Within GGA-PBEsol, B12Np (Fm-3m) is found to have a unit-cell parameter a of 7.413 Å and a density ρ of 5.980 g cm⁻³.
L12 Rh3V was studied in TPSS, where its density of states within about 0.2 eV of the Fermi energy equals 0.587 states/eV per atom and its mean magnitude of the group velocity on the Fermi surface equals 4.864 10⁵ m/s.
Within GGA-PBEsol, Se2SnSr (Cm) is found to have a volume of 28.4 Å^3/atom.
Within GGA-PBEsol, CsCdSb (P63mc) is found to have an enthalpy of formation of -0.30 eV/atom.
Experiment gives ClCsO3 (R3m) a volume of 19.67 Å³/atom (298 K, diffraction). ClCsO3 (R3m) was studied in AM05, where its volume equals 19.2 Å^3/atom.
AlNb4Mo5 (P4/mmm) was studied in RPA@r²SCAN, where its enthalpy of formation equals -0.09 eV/atom.
Within MACE-MPA-0 (machine-learned potential), Pd2Zn3 (P-3m1) is found to have an elastic modulus C44 of 12.85 GPa, a VRH Poisson's ratio of 0.396, a polycrystalline longitudinal sound velocity of 3.825 km s⁻¹, a polycrystalline transverse sound velocity of 1.590 km s⁻¹ and a Debye temperature Θ_D from the average sound velocity of 210.1 K.
Al2Cu3Sr (P6/mmm) was studied in HSE, where its theoretical bandgap equals 0.00 eV.
Cd2GeSe4 (Ama2) was studied in PET-OMAD-S (machine-learned potential), where its K_0 equals 33 GPa.
KLaSeTe (R3m) (constrained to the LaTlSeTe lattice) was studied in GGA-PBEsol, where its theoretical bandgap equals 1.58 eV.
Within r²SCAN, Ag2Al5Cu3 (Cm) (biaxial ε_∥ = -1.6%, (100) plane) is found to have a theoretical bandgap of 0.00 eV.
Within r²SCAN, CMo2 (I4/mcm) is found to have a density of states within about 0.2 eV of the Fermi energy of 0.605 states/eV per atom.
Within GGA-PBEsol, BCsF2H2 (P1) is found to have an ε_s of 5.5.
Within GGA-PBEsol, BiNb2Ni (P21/m) (biaxial ε_∥ = +1%, (010) plane) is found to have a density of states within about 0.2 eV of the Fermi energy of 0.832 states/eV per atom, a strain energy of 1.119 meV atom⁻¹ and a mean in-plane normal stress in the tension-positive convention of 0.918 GPa.
SrCa2Ni9 (R-3m) was studied in OFR2, where its spin polarization P close to the Fermi level equals -31.02 % and its highest spin magnetic moment among all atomic sites equals 0.365 μB.
Within HSE, Cu3Nb4Rh (Pmmm) (constrained to the Nb4Ir3Rh lattice) is found to have a density of states within about 0.2 eV of the Fermi energy of 0.750 states/eV per atom.